First-principles data

Experimentally, SrAuSn (Pnma) has a volume of 25.91 Å³/atom (diffraction). We ran DFT-PBEsol on SrAuSn (P6₃/mmc, hexagonal) (remark: doubtful: it relaxed to a cell whose proportions differ from the given one's by over 8%) and found that its mean atomic volume is 26.4 A^3/atom.
When MgAs2 (I4122) (at 3 GPa) is calculated with mBEEF, the mean atomic volume is 22.6 A^3/atom.
We ran HSE12s on LiAgIn₂S₄ (I-4, tetragonal) and found that its mean atomic volume is 23.8 A^3/atom.
We ran DFT (r2SCAN) on CsK₄CuO₂Se (P4/mmm, tetragonal) (-0.75% uniaxial strain along [001]) and found that its mean atomic volume is 29.0 A^3/atom.
In experiments on unstrained Ba2LaRuO6 (P-1), the volume is 15.59 Å³/atom (diffraction). We ran DFT (r2SCAN) on Ba2LaRuO6 (R-3) (+1% uniaxial strain along [11-20]) (remark: not the ground state) and found that its mean atomic volume is 15.7 A^3/atom.
When Sc₃C₂ (P-3m1, trigonal) is calculated with MACE-MPA-0 (machine-learned potential), the mean atomic volume is 15.9 A^3/atom.
When PtNiGeSi (Pmm2, orthorhombic) (at 7.5 GPa) is calculated with DFT (LDA), the mean atomic volume is 12.9 A^3/atom.
We ran PET-MAD-S 1.6 (machine-learned potential) on Au2ZnGeS4 (I-4) and found that its mean atomic volume is 21.0 A^3/atom.
When Ti6Ga2O (Fm-3m) is calculated with DFT (r2SCAN), the mean atomic volume is 14.8 A^3/atom.
When RbLi₂SbBr₆ (R-3, rhombohedral) (-0.8% biaxial strain in the (0001) plane) is calculated with PET-MAD-S 1.6 (machine-learned potential), the mean atomic volume is 34.0 A^3/atom.
We ran r²SCAN+rVV10 on MoRu₂Ni (P-6m2, hexagonal) (at 4.5 GPa) and found that its mean atomic volume is 13.1 A^3/atom.
When PdAuNi₂Sn₈ (I4/mmm, tetragonal) is calculated with DFT (r2SCAN), the mean atomic volume is 22.0 A^3/atom.
We ran r²SCAN+SOC on Ru₂PtCuAl₄ (C222, orthorhombic) and found that its mean atomic volume is 13.6 A^3/atom.
When Al₅N₂Sb₂P (Cm, monoclinic) is calculated with DFT-PBEsol, the mean atomic volume is 17.9 A^3/atom.
We ran PET-OMAD-S (machine-learned potential) on BaCaAuP (F-43m, cubic) and found that its mean atomic volume is 25.7 A^3/atom.
We ran PET-OMat-S (machine-learned potential) on ZrInSb₂ (Amm2, orthorhombic) and found that its mean atomic volume is 25.4 A^3/atom.
We ran DFT-PBEsol on CsPOBrCl₃ (P1, triclinic) and found that its mean atomic volume is 29.2 A^3/atom.
We ran r²SCAN+SOC on Ta₃C₂Si (P6₃/mmc, hexagonal) and found that its mean atomic volume is 12.8 A^3/atom.
We ran DFT (r2SCAN) on Li₂AcAlTeSe₂S (P1, triclinic) and found that its mean atomic volume is 24.7 A^3/atom.
We ran DFT (LDA) on LaYO₃ (R-3, rhombohedral) and found that its mean atomic volume is 15.3 A^3/atom.
We ran optPBE-vdW on RbNaZnS₂ (C2/c, monoclinic) and found that its mean atomic volume is 26.0 A^3/atom.
We ran GFN1-xTB (tight binding) on Ge₃Si₄ (R3m, rhombohedral) and found that its mean atomic volume is 22.9 A^3/atom.
We ran DFT-PBEsol on ordered CdGe₀.₅Si₀.₅As₂ (I-4, tetragonal) (at 3 GPa) and found that its mean atomic volume is 23.3 A^3/atom.
In the lab, unstrained InN (P63mc) shows a volume of 15.39 Å³/atom (diffraction). We ran HISS on B1 InN (-0.5% uniaxial strain along [111]) and found that its mean atomic volume is 12.2 A^3/atom.